{"compound": "BN", "space_group": "P63/mmc", "system": "+1% biaxial strain in the (0001) plane", "method": "HSE06@PBE", "calculated direct band gap [eV]": 4.839, "measured": "BN (hexagonal (h-BN), P63/mmc): smallest direct gap 6.45 eV (film, doped, 300 K, photocurrent excitation spectroscopy)"}
{"compound": "GeSb2Se2Te2", "system": "sheet, +0.75% biaxial strain in its plane", "method": "PBEsol", "calculated direct band gap [eV]": 0.559}
{"compound": "HfSn3Se8 (hafnium tin selenide)", "space_group": "#164", "system": "-2.4% (0001) biaxial strain", "method": "PBE", "calculated direct band gap [eV]": 0.273}
{"compound": "KZn2BO3Cl2", "space_group": "R32", "system": "+1.6% biaxial strain in the (0001) plane, other dimensions held", "method": "HSE06@PBE", "calculated direct band gap [eV]": 6.010}
{"compound": "PbGeO3", "space_group": "#8", "system": "+1% axial strain in the [100] direction", "method": "LAK", "calculated direct band gap [eV]": 0.952}
{"compound": "KBiTi2O6", "space_group": "I-42m", "method": "HSEsol", "calculated direct band gap [eV]": 3.550, "measured": "K0.5Bi0.5TiO3 (alloy, P4mm): optical gap 3.01 eV (ceramic, direct, UV-visible)"}
{"compound": "SnPbBr4 (tin lead bromide)", "space_group": "#10", "system": "applied [010]–[001] shear of +5.4%", "method": "GW (G₀W₀@LDA)", "calculated direct band gap [eV]": 3.228}
{"compound": "Bi3SbSe6", "system": "sheet", "method": "HSE06", "calculated direct band gap [eV]": 1.570}
{"compound": "AlNbO4 (aluminum niobium oxide)", "space_group": "#14", "method": "HSE06@PBE", "calculated direct band gap [eV]": 4.241}
{"compound": "PbBaOS", "space_group": "#160", "system": "+2% [0001] uniaxial strain, lateral dimensions fixed", "method": "RPBE", "calculated direct band gap [eV]": 2.046}
{"compound": "ordered Ge1.5Si1.5N4", "space_group": "#6", "system": "+2% (010) biaxial strain", "method": "PBEsol", "calculated direct band gap [eV]": 2.841}
{"compound": "CdCl2 (cadmium chloride)", "space_group": "#166", "system": "+1.5% [1-100] uniaxial strain, lateral dimensions fixed", "method": "HSE06@PBE", "calculated direct band gap [eV]": 4.847, "measured": "unstrained CdCl2 (R-3m): band gap 6.4 eV (single crystal, near-normal-incidence reflectance)"}
{"compound": "CaCd2P2", "space_group": "P-3m1", "method": "PBEsol", "calculated direct band gap [eV]": 0.889, "measured": "band gap 1.58 eV (powder, photoluminescence)"}
{"compound": "ordered Ti1.5Hf1.5N4", "space_group": "#44", "method": "LDA", "calculated direct band gap [eV]": 0.868}
{"compound": "GeScSbSe4", "space_group": "#119", "system": "+2.4% axial strain in the [001] direction", "method": "RPBE", "remark": "doubtful: the gap is so narrow that the bands may be crossed or inverted", "calculated direct band gap [eV]": 0.199}
{"compound": "ordered In0.25Ga0.75Se", "space_group": "#156", "system": "+2.4% axial strain in the [11-20] direction", "method": "HSE06+D3(BJ)", "calculated direct band gap [eV]": 1.162}